DFT results

formula, symmetry, system, method, volume [Å³/atom], expt.
NaAlBiH, #186, -, PBEsol, 23, -
MgRhN, P42/mmc, -, PBEsol, 13, -
TiRh4Zn2Mg, P4/mmm, -, PET-OMat-S (machine-learned potential), 14, -
SnPtS2Se2, #12, uniaxial [001] strain of +1.6%, rVV10, 24, -
KInS, #62, -, r2SCAN+SOC, 27, -
BaGa, R-3m, +1.5% uniaxial strain along [11-20], PBEsol, 38, -
Sr2Cu2In, Immm, -, HSE12s, 27, -
MgSO4 (anhydrous magnesium sulfate), #31, -, PET-OMAD-S (machine-learned potential), 11, MgSO4 (Pnma): volume 11.35 Å³/atom (diffraction)